First-principles data

1. CrB2 [R-3m]: DFT-HSE06 HSE06 bulk modulus 146 GPa, shear modulus (HSE06) 202 GPa, Young's modulus calculated with HSE06 415 GPa; vs experiment: CrB2 (P6/mmm): bulk modulus 240.2 GPa (single crystal, 300 K, rectangular parallelepiped resonance), shear modulus 175 GPa (single crystal, 300 K, rectangular parallelepiped resonance), Young's modulus 422.5 GPa (single crystal, 300 K, rectangular parallelepiped resonance)
2. (011) triclinic MgZr3O4N2 surface [P1]: DFT-r2SCAN surface energy 1.51 J/m²
3. W26S53 [Cm]: r²SCAN+D4 ρ 7.11 g cm⁻³, energy relative to competing phases 28 meV atom⁻¹
4. Ba2NiPdO5 [P21/c]: r²SCAN+U ρ 5.99 g cm⁻³, energy relative to competing phases 44 meV atom⁻¹
5. RuPoBr6 [R3]: r²SCAN+rVV10 ΔEf -0.42 eV per atom
6. cubic CaSn3Te4 [Pm-3m]: r²SCAN+rVV10 modulus of rigidity (G) 28 GPa, Young modulus 69 GPa
7. cubic NaCaSb [F-43m]: DFT-r2SCAN K0 30 GPa
8. (121) tetragonal Fe4Ir surface [I4/m]: DFT-r2SCAN work function 4.91 eV